{"formula": "NASICON-type RbTi2(PO4)3", "xc": "PBE", "compression modulus [GPa]": 115, "lab value": "bulk modulus = 104 GPa (R-3c, single crystal, high-pressure single-crystal XRD)"}
{"formula": "Ca3Al2Si3O12", "sg": "Ia-3d", "xc": "r2SCAN+D3", "effective isotropic shear modulus μ [GPa]": 111, "effective isotropic Young modulus Y [GPa]": 275, "isotropic Poisson ratio ν": 0.238, "elastic stiffness c11 [GPa]": 334, "elastic stiffness c12 [GPa]": 95.4, "elastic stiffness c13 [GPa]": 95.4, "lab value": "shear modulus = 107 GPa (cubic garnet, single crystal, resonant ultrasound spectroscopy), Poisson's ratio = 0.237 (grossular garnet, 300 K, isotropic average from elastic moduli), C11 = 321.7 GPa (grossular, garnet, single crystal, 298 K, 99 mol% grossular), C12 = 91.2 GPa (grossular, garnet, single crystal, 298 K, 99 mol% grossular)"}
{"formula": "tetragonal Ba2Cu3O4Cl2", "sg": "#139", "xc": "r2SCAN", "cell volume per atom [A^3/atom]": 19.4, "lab value": "volume = 19.10 Å³/atom (diffraction)"}
{"formula": "A15 Nb3Sn", "sg": "#223", "xc": "optB86b-vdW", "elastic stiffness c33 [GPa]": 230, "elastic stiffness c44 [GPa]": 28.6, "elastic stiffness c66 [GPa]": 28.6, "lab value": "C44 = 39.6 GPa (single crystal, 300 K, 24.5 at.% Sn, ultrasonic)"}
{"formula": "triclinic CuWO4", "sg": "P-1", "xc": "revTPSS", "spin magnetic moment of Cu [Bohr magnetons]": 0.62, "lab value": "ordered moment = 0.67 μB (for Cu)"}
{"formula": "1T-VSe2", "xc": "revPBE+D3", "remark": "the same as without the splitting, since it is a metal in revPBE+D3", "highest zone-centre mode frequency (LO/TO splitting included) [cm⁻¹]": 359}
{"formula": "hexagonal Ba3MgSb2O9", "sg": "#194", "xc": "r2SCAN", "remark": "of the electrons alone, at long wavelengths", "Δn": 0.0300}
{"formula": "Mn5Si3-type Y5Si3", "case": "r2SCAN-optimized structure", "xc": "RPA", "ΔHf [eV atom⁻¹]": -0.80}
{"formula": "Ir3Ge7-type Mo3Sb7", "xc": "revPBE", "lattice constant a [Å]": 9.704, "lab value": "a = 9.591 Å (Ir3Ge7 type)"}
{"formula": "CdI2-type CoI2", "xc": "vdW-DF2", "cell volume per atom [A^3/atom]": 34.4}
{"formula": "hexagonal CrH", "sg": "#194", "xc": "B3LYP", "elastic stiffness c33 [GPa]": 143, "elastic stiffness c44 [GPa]": 51.8, "elastic stiffness c66 [GPa]": 66.7}
{"formula": "α-MoO3", "sg": "#62", "case": "at the r2SCAN+rVV10 geometry", "xc": "r2SCANh", "calculated band-gap energy [eV]": 3.08, "lab value": "band gap = 2.9 eV (direct)"}
{"formula": "monoclinic Ca2AlTaO6", "sg": "#14", "xc": "BLYP", "cell volume per atom [A^3/atom]": 11.6}
{"formula": "hexagonal AlTi4N3", "sg": "#194", "xc": "PBEsol", "effective isotropic shear modulus μ [GPa]": 161, "effective isotropic Young modulus Y [GPa]": 386, "isotropic Poisson ratio ν": 0.197, "elastic stiffness c11 [GPa]": 433, "elastic stiffness c12 [GPa]": 110, "elastic stiffness c13 [GPa]": 111, "lab value": "shear modulus = 127 GPa (polycrystal, under 1 vol% TiN), Young's modulus = 310 GPa (polycrystal, under 1 vol% TiN), Poisson's ratio = 0.22 (polycrystal, 295 K, ultrasonic pulse-echo)"}
{"formula": "rhombohedral LuFe2O4", "sg": "#166", "xc": "r2SCAN+D3", "remark": "D3 may have made this false", "longitudinal wave velocity vl [km s⁻¹]": 6.02, "shear wave velocity [km s⁻¹]": 2.97, "ΘD [K]": 433}
{"formula": "monoclinic Cu6Sn5", "xc": "r2SCAN", "elastic stiffness c33 [GPa]": 150, "elastic stiffness c44 [GPa]": 39.0, "elastic stiffness c66 [GPa]": 44.1}
{"formula": "δ-CsPbI3", "sg": "#62", "case": "at the r2SCAN+rVV10 geometry", "xc": "DD-RSH-CAM with spin-orbit coupling", "calculated Eg (direct) [eV]": 3.29}
{"formula": "W", "sg": "Im-3m", "xc": "HSEsol", "ΘD [K]": 409, "lab value": "Debye temperature = 400 K (compiled low-temperature limit)"}
{"formula": "beta-FeSO4", "xc": "PBE0", "ΔHf [eV atom⁻¹]": -1.58, "lab value": "FeSO4 (phase not stated): formation enthalpy = -920 kJ/mol (298 K)"}
{"formula": "cubic Eu", "sg": "#229", "xc": "HSE06", "remark": "in its own antiferromagnetic order", "total magnetic moment per atom [Bohr magnetons per atom]": 0.00}
{"formula": "orthorhombic Ba4Ru3O10", "sg": "#64", "xc": "r2SCAN+D4", "lattice constant a [Å]": 5.764, "cell parameter along the b axis [Å]": 13.239, "lattice parameter c [Å]": 13.066, "lab value": "a = 5.774 Å (single crystal, 300 K, single-crystal X-ray diffraction, on the paper's own axes)"}
{"formula": "triclinic BaZnP2O7", "sg": "#2", "xc": "r2SCAN+rVV10", "cell volume per atom [A^3/atom]": 12.8, "lab value": "volume = 13.01 Å³/atom (diffraction)"}
{"formula": "La2Hf2O7 pyrochlore", "xc": "r2SCAN+D3", "cell volume per atom [A^3/atom]": 14.1}
{"formula": "scheelite LiYF4", "xc": "vdW-DF2", "lattice constant a [Å]": 5.250, "lattice parameter c [Å]": 10.959, "lab value": "a = 5.175, c = 10.74 Å (scheelite type)"}
{"formula": "orthorhombic MoI2", "sg": "#64", "xc": "revPBE+D3", "ΔHf [eV atom⁻¹]": -0.24, "lab value": "formation enthalpy = -105 kJ/mol, or -0.363 eV/atom"}
{"formula": "CdI2-type GeI2", "sg": "#164", "xc": "OFR2", "cell volume per atom [A^3/atom]": 35.1, "lab value": "GeI2 (P-6m2): volume = 32.94 Å³/atom (diffraction)"}
{"formula": "orthorhombic LiGaS2", "sg": "#33", "xc": "revPBE+D3", "cell volume per atom [A^3/atom]": 19.2, "lab value": "volume = 20.01 Å³/atom (diffraction)"}
{"formula": "hexagonal Zn2Mo3O8", "sg": "#186", "xc": "HSE06+D3", "ΔHf [eV atom⁻¹]": -1.82}
{"formula": "orthorhombic K2AgVS4", "sg": "#70", "xc": "vdW-DF3-opt2", "cell volume per atom [A^3/atom]": 25.0, "lab value": "volume = 26.18 Å³/atom (diffraction)"}
{"formula": "spinel CdCr2Se4", "xc": "MS2", "compression modulus [GPa]": 75, "lab value": "bulk modulus = 81 GPa (powder, 300 K, synchrotron XRD in helium)"}
{"formula": "Ca3Fe2Si3O12", "sg": "Ia-3d", "xc": "PBEsol", "cell volume per atom [A^3/atom]": 10.9, "lab value": "volume = 10.96 Å³/atom (diffraction)"}
{"formula": "A15 Nb3Pb", "sg": "Pm-3n", "xc": "PBE+D3", "cell volume per atom [A^3/atom]": 18.7, "lab value": "volume = 18.96 Å³/atom (diffraction)"}